Relaxed structures from a DFT study of interstitial Pd in AlSb (F-43m)

They can include metastable forms and reference structures, such as a clean host or a free molecule. Learned potentials proposed many of the starting structures, and made any amorphous part.

A periodic cell (Al27PdSb27, charge -1, atomic moments summing to 0.3 μB), relaxed in r2SCAN+rVV10 with forces of up to 0.11 eV/Å left:
55
Lattice="9.2372 0 -9.2372 0 9.2372 -9.2372 9.2372 9.2372 0" pbc="T T T"
Sb 13.824 13.911 -17.041
Sb 16.964 16.907 -16.958
Sb 10.798 10.753 -16.949
Al 9.239 12.279 -15.427
Al 15.431 18.46 -15.429
Al 15.095 12.627 -15.095
Sb 7.701 10.768 -13.865
Sb 10.73 13.838 -13.879
Sb 13.877 16.979 -13.874
Sb 10.769 7.716 -13.835
Sb 13.807 10.706 -13.801
Sb 17.05 13.899 -13.827
Pd 13.483 14.187 -13.493
Al 12.311 6.16 -12.309
Al 3.097 9.237 -12.329
Al 9.221 9.242 -12.281
Al 6.157 12.309 -12.319
Al 12.301 12.282 -12.296
Al 15.419 15.369 -12.337
Sb 10.763 4.635 -10.759
Sb 7.652 7.724 -10.754
Sb 13.836 7.716 -10.767
Sb 4.63 10.761 -10.774
Sb 16.955 10.751 -10.798
Sb 7.72 13.844 -10.791
Sb 10.805 16.912 -10.802
Sb 10.721 10.799 -10.72
Sb 13.88 13.838 -10.725
Al 9.264 18.446 -9.26
Al 3.101 6.151 -9.235
Al 9.224 6.193 -9.227
Al 12.283 9.244 -9.22
Al 6.21 9.316 -9.159
Al 9.157 12.283 -9.153
Al 15.43 12.278 -9.238
Sb 7.704 4.613 -7.702
Sb 4.638 7.704 -7.711
Sb 10.743 7.732 -7.658
Sb 13.868 10.767 -7.7
Sb 10.796 13.843 -7.719
Sb 7.523 10.969 -7.52
Al 3.087 3.071 -6.156
Al 12.328 6.147 -6.185
Al 0.065 6.158 -6.176
Al 6.161 6.156 -6.156
Al 3.087 9.2 -6.159
Al 9.159 9.319 -6.204
Sb 4.617 4.622 -4.615
Sb 7.717 7.701 -4.632
Sb 10.782 10.758 -4.628
Al 0.042 3.06 -3.075
Al 9.241 6.149 -3.095
Al 6.163 9.197 -3.083
Al 6.178 6.162 -0.059
Al 3.079 3.064 -0.032

A periodic cell (Al27PdSb27, charge +1, atomic moments summing to 0.5 μB), relaxed in r2SCAN+rVV10:
55
Lattice="9.2372 0 -9.2372 0 9.2372 -9.2372 9.2372 9.2372 0" pbc="T T T"
Sb 13.809 13.913 -16.981
Sb 10.766 10.778 -16.933
Sb 16.952 16.957 -16.929
Al 6.171 9.249 -15.382
Al 9.248 12.322 -15.376
Al 15.347 12.373 -15.447
Al 12.325 15.409 -15.35
Sb 10.782 7.7 -13.864
Sb 13.807 10.831 -13.91
Sb 16.889 13.897 -13.905
Sb 7.717 10.77 -13.838
Sb 10.769 13.871 -13.838
Sb 13.863 16.957 -13.839
Al 15.391 9.35 -12.399
Al 18.391 12.328 -12.4
Al 6.149 6.175 -12.307
Al 9.26 9.228 -12.295
Al 6.178 12.323 -12.309
Al 12.306 12.342 -12.306
Sb 10.748 4.501 -10.808
Sb 7.693 7.697 -10.774
Sb 13.99 7.729 -10.806
Sb 4.623 10.78 -10.791
Sb 10.787 10.784 -10.771
Sb 16.926 10.795 -10.784
Sb 7.717 13.868 -10.786
Sb 13.856 13.864 -10.773
Sb 10.778 16.951 -10.777
Pd 11.536 6.941 -10.016
Al 9.236 0.018 -9.251
Al 6.144 9.234 -9.256
Al 9.252 12.34 -9.25
Al 6.151 3.09 -9.235
Al 3.076 6.168 -9.244
Al 9.227 6.189 -9.217
Al 12.316 9.249 -9.241
Al 3.084 12.293 -9.234
Al 6.204 15.406 -9.228
Sb 7.709 4.606 -7.689
Sb 4.615 7.702 -7.707
Sb 7.648 10.83 -7.748
Sb 13.86 10.761 -7.695
Sb 10.783 13.864 -7.701
Sb 10.749 7.735 -7.563
Al 3.083 3.09 -6.168
Al 0.012 6.177 -6.171
Al 6.155 6.176 -6.165
Al 3.065 9.233 -6.178
Al 9.156 9.352 -6.16
Sb 4.628 4.607 -4.612
Sb 7.686 7.721 -4.631
Sb 10.772 10.797 -4.626
Al 3.067 0.018 -3.081
Al 3.099 6.188 -3.092
Al 9.234 6.195 -3.081

A periodic cell (Al64PdSb64, charge +1, atomic moments summing to 0.5 μB), relaxed in r2SCAN+rVV10:
129
Lattice="-12.3163 0 12.3163 0 12.3163 12.3163 -12.3163 12.3163 0" pbc="T T T"
Al -3.105 6.158 3.1
Al -6.184 9.24 3.071
Al -9.232 12.304 3.083
Al -12.299 15.365 3.095
Sb -4.616 4.583 4.629
Sb -7.7 7.686 4.615
Sb -10.774 10.762 4.614
Sb -13.852 13.834 4.627
Al -9.23 3.084 6.161
Al -6.15 6.161 6.151
Al -9.235 9.231 6.154
Al -18.469 12.314 6.165
Al -12.308 12.303 6.157
Al -15.379 15.381 6.173
Al -12.306 18.465 6.194
Sb -7.681 4.613 7.7
Sb -10.773 7.689 7.691
Sb -4.625 7.703 7.695
Sb -13.869 10.78 7.683
Sb -7.708 10.786 7.688
Sb -16.93 13.844 7.711
Sb -10.787 13.871 7.684
Sb -13.856 16.926 7.719
Al -9.232 6.16 9.233
Al -3.077 6.174 9.236
Al -12.323 9.242 9.208
Al -0.006 9.241 9.237
Al -6.169 9.252 9.227
Al -21.546 12.317 9.244
Al -9.246 12.338 9.219
Al -18.466 15.394 9.245
Al -18.46 9.238 9.252
Al -15.393 12.305 9.253
Al -12.314 15.395 9.252
Al -9.235 18.474 9.253
Sb -10.809 10.806 10.748
Sb -10.757 4.592 10.777
Sb -13.84 7.69 10.752
Sb -7.703 7.704 10.772
Sb -16.907 10.749 10.803
Sb -4.629 10.783 10.767
Sb -20 13.845 10.784
Sb -13.872 13.869 10.781
Sb -7.708 13.863 10.768
Sb -10.782 16.938 10.79
Sb -16.943 16.958 10.771
Sb -13.862 20.026 10.777
Al -12.284 6.162 12.288
Al -6.161 6.176 12.319
Al -3.087 9.249 12.308
Al -9.228 9.315 12.262
Al -18.457 12.305 12.318
Al -12.324 12.345 12.317
Al -6.163 12.329 12.303
Al -0.011 12.325 12.316
Al -21.535 15.385 12.334
Al -15.402 15.422 12.312
Al -9.243 15.396 12.32
Al -12.324 18.486 12.314
Al -6.181 18.48 12.317
Al -9.257 21.561 12.312
Al -15.358 9.202 12.352
Sb -13.862 4.511 13.844
Sb -10.663 7.712 13.836
Sb -20.024 10.777 13.839
Sb -16.934 13.872 13.842
Sb -4.624 13.857 13.846
Sb -13.863 23.096 13.848
Sb -16.959 7.689 13.868
Sb -13.85 10.8 13.867
Sb -7.691 10.791 13.853
Sb -23.081 13.835 13.856
Sb -10.78 13.86 13.869
Sb -19.992 16.93 13.858
Sb -13.859 16.949 13.854
Sb -7.705 16.93 13.862
Sb -16.935 20.027 13.851
Sb -10.788 20.019 13.853
Pd -13.267 7.11 14.434
Al -6.161 9.24 15.39
Al -12.315 9.254 15.405
Al -15.398 12.349 15.39
Al -9.241 12.316 15.398
Al -3.079 12.324 15.384
Al -18.461 15.399 15.4
Al -12.319 15.413 15.396
Al -6.167 15.385 15.393
Al -21.517 18.467 15.409
Al -15.399 18.486 15.389
Al -9.246 18.479 15.389
Al -12.323 21.561 15.387
Sb -16.964 10.805 16.904
Sb -10.768 10.761 16.95
Sb -7.7 13.843 16.945
Sb -20.028 13.872 16.925
Sb -13.845 13.862 16.938
Sb -16.924 16.942 16.934
Sb -10.769 16.937 16.939
Sb -23.105 16.953 16.923
Sb -19.996 20.013 16.948
Sb -13.858 20.02 16.924
Sb -16.94 23.104 16.919
Sb -13.884 7.704 17.047
Al -15.451 9.313 18.485
Al -18.493 12.338 18.467
Al -12.312 12.322 18.477
Al -21.568 15.413 18.461
Al -15.391 15.402 18.473
Al -18.459 18.477 18.482
Al -12.318 18.481 18.463
Al -21.539 21.544 18.492
Al -15.4 21.562 18.455
Sb -13.858 10.79 20.02
Sb -16.943 13.864 20.004
Sb -10.762 13.851 20.015
Sb -20.027 16.947 20.001
Sb -13.845 16.935 20.008
Sb -23.085 20.011 20.034
Sb -16.927 20.028 20.008
Sb -20.002 23.09 20.028
Al -15.408 12.329 21.549
Al -18.493 15.403 21.535
Al -12.314 15.392 21.547
Al -15.392 18.48 21.534
Sb -13.863 13.86 23.085
Sb -16.965 16.961 23.064
Sb -20.023 20.027 23.097
Sb -23.107 23.105 23.088
Al -15.45 15.4 24.576

A periodic cell (Al64PdSb64), relaxed in r2SCAN+rVV10:
129
Lattice="-12.3163 0 12.3163 0 12.3163 12.3163 -12.3163 12.3163 0" pbc="T T T"
Al -9.245 9.244 0.031
Al -3.073 6.149 3.074
Al -12.318 9.235 3.09
Al -6.154 9.224 3.077
Al -9.239 12.315 3.089
Al -12.313 15.375 3.065
Sb -4.61 4.606 4.611
Sb -7.695 7.687 4.618
Sb -10.777 10.774 4.629
Sb -13.848 13.843 4.614
Al -12.316 18.412 6.104
Al -6.15 6.146 6.15
Al -15.382 9.227 6.167
Al -9.235 9.227 6.158
Al -3.077 9.224 6.155
Al -12.315 12.313 6.169
Al -6.16 12.304 6.16
Al -15.39 15.384 6.152
Al -9.231 15.38 6.169
Sb -7.69 4.608 7.691
Sb -10.774 7.689 7.699
Sb -4.618 7.687 7.695
Sb -13.853 10.774 7.708
Sb -7.7 10.767 7.701
Sb -16.927 13.843 7.688
Sb -10.78 13.854 7.709
Sb -13.851 16.921 7.689
Al -9.246 0.024 9.245
Al -12.319 3.083 9.239
Al -9.231 6.148 9.232
Al -15.381 6.162 9.233
Al -12.315 9.229 9.242
Al -6.159 9.226 9.237
Al -0.032 9.245 9.245
Al -15.396 12.314 9.245
Al -9.241 12.309 9.241
Al -3.09 12.316 9.239
Al -18.468 15.384 9.23
Al -12.316 15.397 9.248
Al -6.169 15.38 9.231
Al -15.39 18.465 9.229
Al -18.463 9.251 9.257
Al -9.254 18.467 9.255
Sb -10.771 4.617 10.776
Sb -13.856 7.699 10.787
Sb -7.7 7.688 10.777
Sb -16.943 10.792 10.795
Sb -10.781 10.772 10.781
Sb -4.63 10.774 10.778
Sb -20.014 13.865 10.783
Sb -13.859 13.857 10.785
Sb -7.709 13.854 10.78
Sb -16.93 16.927 10.769
Sb -10.794 16.948 10.793
Sb -13.874 20.012 10.782
Al -12.313 6.156 12.316
Al -15.401 9.24 12.319
Al -9.241 9.231 12.316
Al -3.09 9.235 12.318
Al -18.485 12.327 12.333
Al -12.319 12.314 12.32
Al -6.169 12.313 12.315
Al -21.553 15.397 12.321
Al -15.399 15.395 12.326
Al -9.247 15.398 12.316
Al -3.064 15.375 12.313
Al -6.102 18.412 12.316
Al -18.472 18.465 12.311
Al -12.332 18.487 12.332
Sb -13.849 4.608 13.85
Sb -23.089 13.838 13.845
Sb -4.614 13.843 13.849
Sb -13.846 23.082 13.846
Sb -16.93 7.682 13.852
Sb -10.785 7.701 13.857
Sb -20.013 10.779 13.875
Sb -13.861 10.778 13.86
Sb -7.708 10.776 13.855
Sb -16.941 13.864 13.871
Sb -10.784 13.858 13.858
Sb -20.012 16.932 13.855
Sb -13.869 16.941 13.868
Sb -7.689 16.922 13.851
Sb -16.939 20.008 13.852
Sb -10.781 20.012 13.873
Al -9.232 6.163 15.383
Al -12.321 9.239 15.401
Al -6.169 9.227 15.383
Al -15.4 12.318 15.401
Al -9.246 12.315 15.396
Al -18.477 15.406 15.413
Al -12.326 15.397 15.399
Al -6.151 15.384 15.39
Al -15.411 18.476 15.411
Al -9.229 18.465 15.39
Al -15.379 24.624 15.38
Sb -13.852 7.682 16.931
Sb -16.935 10.767 16.935
Sb -10.796 10.792 16.942
Sb -20.013 13.849 16.94
Sb -7.686 13.843 16.927
Sb -13.87 13.865 16.941
Sb -23.065 16.9 16.907
Sb -10.769 16.927 16.931
Sb -20.031 20.026 16.927
Sb -13.851 20.008 16.939
Sb -16.904 23.058 16.903
Sb -16.962 16.96 16.962
Al -18.417 24.623 18.418
Al -9.259 9.254 18.465
Al -12.333 12.327 18.485
Al -15.412 15.406 18.478
Al -9.229 15.384 18.469
Al -18.509 18.508 18.509
Al -12.309 18.465 18.472
Sb -13.875 10.78 20.014
Sb -16.94 13.85 20.013
Sb -10.784 13.866 20.015
Sb -20.028 16.926 20.027
Sb -13.853 16.933 20.012
Sb -23.203 20 19.995
Sb -16.924 20.024 20.029
Sb -19.998 23.194 19.999
Pd -20.586 20.577 20.586
Sb -13.845 13.839 23.089
Sb -16.905 16.899 23.064
Sb -23.075 23.071 23.075
Sb -19.994 19.999 23.203
Al -24.616 24.608 24.615

A periodic cell (Al64PdSb64, charge -2), relaxed in r2SCAN+rVV10:
129
Lattice="-12.3163 0 12.3163 0 12.3163 12.3163 -12.3163 12.3163 0" pbc="T T T"
Al -6.132 6.132 0.021
Al -9.254 9.259 0.065
Al -3.077 0.014 3.078
Al -6.166 3.091 3.08
Al -9.248 6.166 3.084
Al -12.334 9.244 3.097
Sb -4.621 4.633 4.62
Sb -7.706 7.71 4.624
Sb -10.786 10.799 4.628
Sb -13.855 13.874 4.62
Al -6.125 0.026 6.126
Al -0.019 6.134 6.134
Al -15.353 9.238 6.138
Al -9.243 3.081 6.162
Al -3.08 3.092 6.167
Al -6.163 6.17 6.165
Al -9.248 9.252 6.167
Al -12.327 12.334 6.178
Al -9.234 15.361 6.153
Sb -7.704 4.627 7.705
Sb -10.788 7.708 7.705
Sb -4.623 7.712 7.707
Sb -13.866 10.795 7.704
Sb -7.705 10.792 7.707
Sb -16.927 13.867 7.7
Sb -10.794 13.869 7.712
Sb -13.862 16.937 7.708
Al -9.245 0.057 9.244
Al -12.33 3.104 9.229
Al -6.161 3.082 9.245
Al -15.356 6.149 9.227
Al -9.246 6.169 9.248
Al -3.084 6.167 9.25
Al -12.333 9.248 9.244
Al -9.249 12.332 9.249
Al -6.153 15.361 9.234
Al -6.165 9.253 9.25
Al -0.065 9.262 9.257
Al -15.426 12.304 9.264
Al -12.32 15.413 9.271
Sb -10.79 4.634 10.79
Sb -13.868 7.709 10.789
Sb -7.703 7.709 10.79
Sb -16.997 10.771 10.776
Sb -10.786 10.783 10.787
Sb -4.628 10.801 10.789
Sb -20.019 13.878 10.801
Sb -13.872 13.855 10.782
Sb -7.712 13.87 10.794
Sb -16.94 16.94 10.789
Sb -10.795 16.98 10.795
Sb -13.882 20.028 10.809
Al -12.299 0.003 12.303
Al -15.396 3.096 12.311
Al -9.228 3.103 12.331
Al -12.326 6.186 12.326
Al -9.244 9.248 12.334
Al -3.097 9.246 12.337
Al -15.42 9.267 12.307
Al -18.472 12.337 12.337
Al -12.331 12.324 12.331
Al -6.179 12.335 12.329
Al -15.398 15.395 12.337
Al -9.271 15.413 12.321
Al -18.478 18.484 12.336
Al -12.348 18.477 12.348
Sb -13.861 4.633 13.862
Sb -16.936 7.709 13.86
Sb -10.789 7.71 13.868
Sb -20.024 10.813 13.885
Sb -13.866 10.775 13.865
Sb -7.705 10.796 13.867
Sb -23.096 13.872 13.855
Sb -16.95 13.878 13.881
Sb -10.783 13.855 13.873
Sb -4.618 13.874 13.855
Sb -19.985 16.912 13.872
Sb -13.885 16.949 13.887
Sb -7.708 16.936 13.862
Sb -16.904 19.993 13.87
Sb -10.807 20.026 13.882
Sb -13.851 23.111 13.853
Al -12.311 3.098 15.398
Al -9.227 6.15 15.357
Al -15.398 6.181 15.399
Al -6.14 9.237 15.353
Al -18.48 9.251 15.398
Al -12.308 9.267 15.419
Al -15.395 12.333 15.396
Al -9.265 12.306 15.426
Al -21.55 12.351 15.416
Al -12.335 15.396 15.4
Al -18.37 15.487 15.485
Al -15.488 18.374 15.49
Sb -20.02 20.032 16.814
Sb -13.859 7.71 16.937
Sb -16.94 10.791 16.942
Sb -19.987 13.882 16.916
Sb -7.699 13.866 16.927
Sb -23.068 16.937 16.933
Sb -10.786 16.94 16.942
Sb -13.869 19.992 16.905
Sb -16.921 23.084 16.92
Sb -10.778 10.774 16.995
Sb -13.88 13.878 16.951
Sb -17.144 17.14 17.147
Al -15.483 15.485 18.371
Al -15.396 9.253 18.482
Al -18.481 12.339 18.483
Al -12.337 12.338 18.474
Al -12.334 18.484 18.479
Al -21.492 21.495 18.48
Al -19.215 19.22 19.215
Sb -13.885 10.816 20.027
Sb -16.915 13.882 19.988
Sb -10.802 13.879 20.02
Sb -20.039 16.825 20.039
Sb -13.871 16.912 19.985
Sb -23.258 20.025 20.026
Sb -16.811 20.03 20.018
Sb -20.011 23.247 20.01
Pd -20.636 20.603 20.636
Al -21.526 18.466 21.526
Al -18.48 21.491 21.489
Al -15.416 12.353 21.553
Sb -13.851 13.87 23.098
Sb -16.931 16.936 23.068
Sb -23.078 23.088 23.08
Sb -20.024 20.021 23.258

A periodic cell (Al64PdSb64, charge -1, atomic moments summing to 0.3 μB), relaxed in r2SCAN+rVV10:
129
Lattice="-12.3163 0 12.3163 0 12.3163 12.3163 -12.3163 12.3163 0" pbc="T T T"
Al -6.138 6.126 0.016
Al -9.243 9.245 0.019
Al -3.073 0.012 3.072
Al -9.243 6.164 3.084
Al -3.091 6.163 3.085
Al -12.32 9.249 3.084
Al -6.168 9.24 3.084
Sb -4.63 4.62 4.624
Sb -7.708 7.705 4.628
Sb -10.78 10.793 4.626
Sb -13.859 13.869 4.62
Al -6.136 0.007 6.13
Al -0.02 6.128 6.133
Al -9.24 3.078 6.165
Al -3.091 3.079 6.166
Al -12.317 6.167 6.16
Al -6.166 6.163 6.165
Al -9.245 9.249 6.167
Al -3.085 9.241 6.167
Al -15.365 9.251 6.154
Al -12.323 12.331 6.168
Al -6.163 12.325 6.163
Al -9.244 15.382 6.165
Sb -7.707 4.625 7.706
Sb -10.784 7.709 7.708
Sb -4.63 7.706 7.706
Sb -13.858 10.798 7.709
Sb -7.706 10.791 7.706
Sb -16.942 13.853 7.7
Sb -10.791 13.863 7.711
Sb -13.87 16.932 7.701
Al -9.24 0.019 9.241
Al -12.32 3.093 9.234
Al -6.164 3.08 9.239
Al -15.369 6.161 9.242
Al -9.245 6.166 9.246
Al -3.085 6.165 9.241
Al -12.326 9.25 9.247
Al -6.167 9.249 9.245
Al -0.02 9.246 9.243
Al -9.249 12.325 9.249
Al -6.165 15.382 9.244
Al -15.417 12.314 9.256
Al -12.335 15.399 9.255
Al -9.262 18.461 9.259
Sb -10.787 4.631 10.788
Sb -13.862 7.713 10.791
Sb -7.707 7.71 10.785
Sb -16.962 10.78 10.794
Sb -10.788 10.787 10.79
Sb -4.627 10.794 10.78
Sb -20.019 13.866 10.786
Sb -13.874 13.856 10.787
Sb -7.712 13.864 10.79
Sb -16.941 16.938 10.779
Sb -10.815 16.942 10.81
Sb -13.87 20.025 10.786
Al -12.303 0.003 12.305
Al -15.389 3.084 12.317
Al -9.233 3.093 12.32
Al -12.326 6.176 12.326
Al -6.161 6.167 12.318
Al -15.415 9.246 12.328
Al -9.246 9.249 12.328
Al -3.085 9.25 12.32
Al -18.481 12.335 12.337
Al -12.335 12.32 12.33
Al -6.169 12.332 12.323
Al -15.408 15.399 12.331
Al -9.26 15.399 12.331
Al -12.35 18.486 12.348
Sb -13.849 23.106 13.849
Sb -13.862 4.631 13.861
Sb -16.946 7.695 13.866
Sb -10.791 7.712 13.863
Sb -20.022 10.788 13.868
Sb -13.872 10.78 13.868
Sb -7.71 10.8 13.859
Sb -23.09 13.864 13.85
Sb -16.951 13.879 13.885
Sb -10.794 13.856 13.87
Sb -4.621 13.869 13.857
Sb -20.006 16.937 13.859
Sb -13.889 16.943 13.887
Sb -7.707 16.931 13.864
Sb -16.927 20.017 13.854
Sb -10.786 20.025 13.868
Al -12.318 3.085 15.389
Al -9.241 6.163 15.372
Al -12.331 9.246 15.41
Al -6.155 9.251 15.364
Al -21.553 12.332 15.402
Al -15.406 12.327 15.405
Al -9.262 12.314 15.413
Al -18.46 15.442 15.441
Al -12.333 15.4 15.408
Al -6.171 15.395 15.401
Al -15.443 18.465 15.443
Sb -13.871 7.696 16.939
Sb -16.943 10.778 16.942
Sb -20.013 13.867 16.938
Sb -7.706 13.854 16.934
Sb -23.082 16.93 16.924
Sb -10.779 16.937 16.941
Sb -13.855 20.017 16.928
Sb -20.041 20.052 16.87
Sb -16.919 23.089 16.917
Sb -10.801 10.782 16.959
Sb -13.886 13.879 16.95
Sb -17.039 17.039 17.04
Al -12.339 12.336 18.482
Al -15.441 15.441 18.461
Al -21.551 21.544 18.476
Al -18.635 18.643 18.634
Sb -13.869 10.787 20.022
Sb -16.937 13.867 20.014
Sb -10.788 13.866 20.021
Sb -13.858 16.937 20.004
Sb -23.182 20.001 20.009
Sb -16.867 20.048 20.039
Sb -20.008 23.166 20.006
Sb -20.052 16.894 20.052
Pd -20.42 20.375 20.414
Al -18.479 21.539 21.544
Al -15.401 12.332 21.553
Sb -13.849 13.862 23.092
Sb -16.924 16.929 23.081
Sb -23.084 23.087 23.084
Sb -20.011 20 23.178

A periodic cell (Al64PdSb64), relaxed in r2SCAN+rVV10 with forces of up to 0.12 eV/Å left:
129
Lattice="-12.3163 0 12.3163 0 12.3163 12.3163 -12.3163 12.3163 0" pbc="T T T"
Al -6.163 9.226 3.09
Al -9.246 12.312 3.089
Pd -3.926 2.241 3.912
Sb -4.647 4.745 4.647
Sb -7.714 7.693 4.627
Sb -10.781 10.763 4.628
Sb -13.729 13.834 4.654
Al -6.129 0.026 6.131
Al -6.232 6.164 6.227
Al -9.248 9.226 6.169
Al -3.091 9.226 6.16
Al -12.308 12.243 6.226
Al -6.17 12.305 6.168
Al -15.383 15.406 6.163
Al -9.247 15.384 6.162
Sb -7.734 4.586 7.734
Sb -10.786 7.686 7.71
Sb -4.631 7.692 7.708
Sb -13.883 10.739 7.734
Sb -7.712 10.767 7.709
Sb -10.784 13.846 7.708
Sb -16.924 13.866 7.71
Sb -13.848 16.949 7.694
Al -18.474 9.248 9.226
Al -6.172 9.223 9.244
Al -9.252 12.306 9.246
Al -3.091 12.311 9.244
Al -12.321 15.4 9.236
Al -6.164 15.383 9.245
Al -15.394 18.476 9.241
Al -9.239 18.477 9.239
Al -12.316 21.553 9.239
Al -9.264 6.142 9.265
Al -12.325 9.21 9.264
Al -15.403 12.32 9.255
Al -18.466 15.386 9.254
Sb -10.8 4.601 10.801
Sb -13.868 7.675 10.799
Sb -7.71 7.686 10.787
Sb -16.948 10.782 10.784
Sb -10.786 10.765 10.789
Sb -4.632 10.762 10.775
Sb -20.005 13.839 10.78
Sb -7.714 13.847 10.779
Sb -13.854 13.862 10.784
Sb -16.928 16.935 10.786
Sb -10.785 16.942 10.777
Sb -13.861 20.023 10.783
Al -12.306 0.004 12.306
Al -12.35 6.123 12.347
Al -18.473 6.167 12.308
Al -15.399 9.248 12.313
Al -9.265 9.207 12.329
Al -3.082 9.243 12.324
Al -6.234 12.24 12.3
Al -18.484 12.304 12.337
Al -12.32 12.318 12.324
Al -21.537 15.389 12.31
Al -15.4 15.388 12.327
Al -9.243 15.401 12.317
Al -18.471 18.47 12.323
Al -12.327 18.474 12.319
Al -9.24 21.551 12.315
Sb -4.661 13.828 13.723
Sb -16.938 7.714 13.844
Sb -23.075 13.855 13.843
Sb -7.7 16.948 13.849
Sb -13.85 23.106 13.849
Sb -13.89 4.584 13.888
Sb -10.802 7.672 13.87
Sb -7.734 10.737 13.884
Sb -20.027 10.764 13.875
Sb -13.861 10.78 13.863
Sb -16.942 13.848 13.867
Sb -10.783 13.862 13.861
Sb -20.009 16.93 13.862
Sb -13.862 16.93 13.863
Sb -16.927 20.009 13.861
Sb -10.789 20.019 13.853
Al -15.394 6.195 15.394
Al -12.311 9.249 15.4
Al -15.404 12.309 15.404
Al -9.252 12.318 15.405
Al -3.074 12.315 15.386
Al -24.593 15.397 15.394
Al -18.48 15.386 15.405
Al -12.328 15.388 15.403
Al -6.167 15.405 15.38
Al -21.538 18.48 15.401
Al -15.401 18.462 15.404
Al -9.249 18.475 15.393
Al -18.468 21.537 15.406
Al -12.326 21.556 15.395
Sb -13.844 7.713 16.936
Sb -16.946 10.771 16.944
Sb -20.021 13.847 16.944
Sb -13.867 13.847 16.943
Sb -7.708 13.866 16.923
Sb -23.075 16.948 16.936
Sb -16.943 16.924 16.944
Sb -10.785 16.93 16.934
Sb -13.856 20.005 16.932
Sb -16.922 23.08 16.925
Sb -10.781 10.782 16.95
Sb -20.007 20.011 16.951
Al -12.305 6.169 18.471
Al -12.336 12.303 18.485
Al -15.404 15.385 18.48
Al -9.254 15.38 18.47
Al -18.483 18.456 18.486
Al -12.322 18.466 18.476
Al -15.404 21.534 18.471
Al -21.54 21.566 18.478
Sb -13.877 10.763 20.024
Sb -16.946 13.846 20.019
Sb -10.784 13.839 20.009
Sb -20.027 16.918 20.025
Sb -13.863 16.928 20.013
Sb -23.083 20.026 20.013
Sb -16.945 20.006 20.013
Sb -19.99 23.117 19.993
Al -12.314 15.388 21.542
Al -15.4 18.474 21.547
Al -21.542 24.63 21.542
Sb -13.847 13.852 23.077
Sb -16.941 16.943 23.079
Sb -20.012 20.025 23.084
Sb -23.083 23.095 23.083
Al -15.397 15.392 24.596

A periodic cell (Al27PdSb27, charge -2), relaxed in r2SCAN+rVV10 with forces of up to 0.15 eV/Å left:
55
Lattice="9.2372 0 -9.2372 0 9.2372 -9.2372 9.2372 9.2372 0" pbc="T T T"
Al 15.245 15.223 -18.287
Sb 10.66 10.64 -17.001
Sb 13.711 13.716 -16.777
Sb 16.902 16.896 -16.837
Al 6.185 9.253 -15.376
Al 12.33 9.28 -15.39
Al 9.359 12.323 -15.359
Al 15.38 12.234 -15.312
Al 12.225 15.338 -15.274
Sb 10.799 7.691 -13.854
Sb 7.739 10.795 -13.853
Sb 16.952 13.856 -13.882
Sb 13.895 16.924 -13.889
Sb 13.923 10.666 -13.726
Sb 10.623 13.971 -13.667
Al 3.197 9.276 -12.375
Al 12.311 12.339 -12.391
Al 6.182 6.154 -12.315
Al 9.263 9.24 -12.306
Al 6.208 12.324 -12.304
Sb 10.829 4.614 -10.779
Sb 7.723 7.695 -10.766
Sb 4.652 10.812 -10.774
Sb 10.809 10.799 -10.78
Sb 17.01 10.9 -10.832
Sb 13.889 13.827 -10.79
Sb 11.006 16.98 -10.825
Sb 13.783 7.657 -10.723
Sb 7.644 13.843 -10.699
Al 6.238 3.105 -9.266
Al 3.165 6.164 -9.259
Al 9.255 12.333 -9.261
Al 9.28 6.153 -9.231
Al 6.181 9.248 -9.234
Al 12.336 9.259 -9.232
Al 3.013 12.221 -9.206
Sb 7.763 4.596 -7.683
Sb 4.648 7.712 -7.682
Sb 10.842 7.696 -7.705
Sb 7.715 10.823 -7.713
Sb 13.919 10.795 -7.723
Sb 10.816 13.883 -7.732
Al 9.312 9.286 -6.256
Al 3.142 3.111 -6.193
Al 0.03 6.151 -6.162
Al 6.229 6.169 -6.192
Sb 7.775 7.769 -4.793
Sb 10.84 10.806 -4.658
Sb 4.686 4.641 -4.628
Al 0.06 3.138 -3.123
Al 3.111 6.146 -3.091
Al 6.372 9.072 -2.962
Al 8.901 6.6 -2.706
Pd 7.267 7.65 -1.098
Al 9.132 9.038 -0.228

A periodic cell (Al27PdSb27, charge -2), relaxed in r2SCAN+rVV10 with forces of up to 0.18 eV/Å left:
55
Lattice="9.2372 0 -9.2372 0 9.2372 -9.2372 9.2372 9.2372 0" pbc="T T T"
Al 15.456 15.458 -18.393
Sb 16.92 17.128 -16.955
Sb 10.802 10.806 -16.93
Sb 13.761 13.906 -16.898
Al 15.389 12.332 -15.351
Al 12.202 9.157 -15.339
Sb 10.528 7.483 -14.1
Sb 13.787 10.741 -13.877
Sb 7.714 10.812 -13.818
Sb 10.794 13.879 -13.841
Sb 13.896 16.985 -13.823
Sb 16.863 13.846 -13.734
Al 12.218 6.255 -12.414
Al 9.305 9.169 -12.414
Al 9.221 3.121 -12.28
Al 15.338 9.241 -12.309
Al 3.119 9.298 -12.289
Al 12.304 12.283 -12.304
Al 6.179 6.194 -12.246
Sb 10.788 4.666 -10.788
Sb 13.833 7.66 -10.784
Sb 7.729 7.763 -10.766
Sb 10.723 10.771 -10.805
Sb 16.921 10.783 -10.799
Sb 7.737 13.941 -10.835
Sb 13.859 13.865 -10.794
Sb 10.816 16.985 -10.757
Sb 4.664 10.845 -10.74
Al 12.309 9.258 -9.293
Al 9.251 0.081 -9.244
Al 6.162 3.094 -9.24
Al 12.307 3.132 -9.225
Al 3.162 6.194 -9.242
Al 9.252 6.196 -9.228
Al 6.188 9.264 -9.204
Al 9.238 12.389 -9.184
Pd 7.258 13.439 -8.052
Sb 10.93 13.859 -7.764
Sb 7.704 4.646 -7.693
Sb 10.803 7.736 -7.682
Sb 4.625 7.757 -7.67
Sb 13.843 10.785 -7.714
Sb 7.738 10.711 -7.644
Al 8.764 14.935 -6.646
Al 3.13 3.118 -6.167
Al 6.168 0.089 -6.144
Al 9.247 3.097 -6.149
Al 6.165 6.193 -6.144
Al 12.319 6.217 -6.106
Al 9.29 9.249 -6.104
Sb 4.615 4.667 -4.595
Sb 7.709 7.738 -4.595
Sb 10.807 10.846 -4.592
Al 6.195 3.152 -3.072
Al 9.287 6.216 -3.082
